First-principles data

With PET-MAD-S 1.6 (machine-learned potential), we obtain for a neutral missing selenium atom (VSe) in SnGeSSe in R3m, #160 (pure-element reservoirs, 28-atom supercell) (remark: doubtful: it relaxed to a cell whose proportions differ from the given one's by over 8%) a formation energy of 2.23 eV.

Calculations on substitutional arsenic on the sulfur site (AsS) (6-fold site) in a sheet of GeBi2S2Te2 (substituted fraction x = 1/8) with DFT-PBEsol yield a cell parameter a of 4.081 Å, a thickness between the outermost atoms of 10.48 Å, an avg. dopant–NN distance (6 neighbors) of 2.962 Å and a change in the in-plane area per atom of -0.473 %.

Calculations on the (11-20) surface plane of H2Cd2O2BrCl in P3m1, #156 (film 9.2 angstroms in thickness) with PBE+D3 yield an electron affinity χ of 4.03 eV.

With PW91, we obtain for the (11-20) surface plane of alpha-beryllium oxide (film 10.8 angstroms in thickness) an electron affinity χ of 1.37 eV. Experimentally, BeO (P63mc) has an electron affinity of 1.5 eV.

With PBE+D3(BJ), we obtain for a sheet of HfSnS2Se2 in P2/m (1 layer) an E_vac − E_F of 5.88 eV.

Calculations on a neutral Ge interstitial in GeSi11 in P3m1 (36-atom cell, Si-rich) with WC (remark: doubtful: it includes the strain energy of another functional's geometry) yield a formation energy of 2.54 eV.

Calculations on the (10-10) surface of Au2CuSn3 in P-3m1 (3.7 Å film) with vdW-DF-cx yield a calculated VBM–CBM gap of 0.00 eV.

Calculations on the (001) surface plane of orthorhombic tungsten phosphide (film 6.2 angstroms in thickness) with DFT (r2SCAN) yield a density of states within about 0.2 eV of the Fermi energy of 0.789 states/eV per atom.

With SevenNet-l3i5 (machine-learned potential), we obtain for TaMoN2 in P-3m1, #164 a single-crystal elastic constant C44 of 56.60 GPa.

Calculations on MgCdHg3S5 in Imm2, #44 with PBE0 yield a calculated smallest direct gap of 1.978 eV.

With PBE+D3(BJ), we obtain for a two-dimensional crystal of 2H-tin disulfide (N = 4 layers) an ionisation energy of 6.62 eV. In the lab, SnS2 (P-3m1) shows an ionisation energy of 6.44 eV (single crystal, 300 K, slight surface contamination, possible band bending, XPS).

Calculations on a sheet of GeS2 in P42/nmc (2 layers) with PBE+D3(BJ) yield an average distance from each atom to its closest neighbor of 2.253 Å, a thickness between the outermost atoms of 8.317 Å and an average layer-to-layer distance of 5.454 Å.

With mBJ, we obtain for BC8 silicon a calculated highest occupied to lowest unoccupied eigenvalue gap of 0.000 eV.

Calculations on HfTiV2Zn12 in I4/mmm, #139 with PBE+D3(BJ) yield a calculated VBM–CBM gap of 0.00 eV.

With DFT-PBEsol, we obtain for a neutral arsenic antisite on the niobium site (AsNb) (site 2 of 2) in NbMoAs2 in P-3m1, #164 (calculated in a cell of 32 atoms) an average outward displacement of the defect's nearest neighbors of 0.034 Å and a maximum host-atom displacement of 0.238 Å.

Calculations on the (010) surface plane of marcasite-type osmium diphosphide (film 11.8 angstroms in thickness) with DFT-PBEsol yield a calculated VBM–CBM gap of 0.48 eV. Measurements on bulk OsP2 (Pnnm) find a band gap of 1.2 eV (powder, 300 K, optical reflectance).

With DFT (r2SCAN), we obtain for substitutional indium on the germanium site (InGe) in GeSi3C3Sn in P3m1, #156 (substituted fraction x = 1/4) a density of states within about 0.4 eV of the Fermi energy of 0.149 states/eV per atom.

With DFT-PBE, we obtain for the (11-20) surface plane of InAlNSb in R3m, #160 (film 5.8 angstroms in thickness) (remark: doubtful) a density of states within about 0.2 eV of the Fermi energy of 0.157 states/eV per atom.

Calculations on the (0001) surface of beta-Si3N4 in P63/m (5.8 Å film) with PBE+D3 yield an ionisation energy of 6.13 eV.

Calculations on the (11-20) surface plane of PdNi in R-3m, #166 (film 6.7 angstroms in thickness) with DFT-PBE yield a surface formation energy of 1.67 J/m2.

Calculations on As substituting for O (next to 2 Hf) in Ba2HfZrO6 in P4/mmm (1 in 18) with DFT-PBEsol yield a ΔE_sub of 7.75 eV.

Calculations on Sn2Pb2P2BrCl in P2/m, #10 with DFT-PBEsol yield an average volume per atom of 26.7 Å³ per atom.

With DFT (r2SCAN), we obtain for B11 ZrAg a density of states within about 0.2 eV of the Fermi energy of 0.526 states/eV per atom and a ⟨v_F⟩ of 4.994 10⁵ m/s.

With PBE0@PBE, we obtain for zinc telluride (ZnTe) in Imm2, #44 (with -3% equibiaxial strain applied parallel to (110)) a calculated largest eigenvalue gap in the neighborhood of the Fermi level of 2.648 eV and a calculated highest occupied to lowest unoccupied eigenvalue gap of 2.648 eV. When unstrained ZnTe (zincblende, F-43m) is measured, the band gap is 2.3 eV.

Calculations on rhombohedral perovskite lanthanum aluminate with DFT (r2SCAN) yield a ΔH_f of -3.62 eV atom⁻¹. When it is measured, the formation enthalpy is -1801.6 kJ/mol, or -3.7345 eV/atom (perovskite, 298 K).

With r2SCAN+D3(BJ), we obtain for YTaSe3S3 in Pm an average volume per atom of 22.0 Å³ per atom.

With DFT (r2SCAN), we obtain for CdSnAs2 in R-3m a density of states within about 0.4 eV of the Fermi energy of 0.485 states/eV per atom.

Calculations on a two-dimensional crystal of In2GaSe2S with DFT-PBEsol (remark: doubtful: it includes the strain energy of another functional's geometry) yield a mixing enthalpy ΔH_mix with respect to In2GaSe3 and In2GaS3 in the same 2D structure of 0.739 meV/atom.

Calculations on a two-dimensional crystal of As4P3Br3 with DFT (LDA) (remark: doubtful) yield an ionisation energy of 5.58 eV.

Calculations on the (010) surface of PtNiSi2 in Pmc21 (5.9 Å film) with DFT-PBE yield an average distance from each atom to its closest neighbor of 2.323 Å, a vertical distance between the film's topmost and bottommost nuclei of 4.595 Å and a shortest nearest-neighbor distance of 2.299 Å.

Calculations on the (100) surface plane of PtPdSi2 in Pmn2_1, #31 (film 7.1 angstroms in thickness) with DFT-PBEsol (remark: doubtful: it includes the strain energy of another functional's geometry) yield a surface formation energy of 1.62 J/m2.

Calculations on a (110)-cut slab of MnSb4 (slab thickness of about 8 Å) with DFT-PBE yield a net spin moment of 0.68 μB per atom.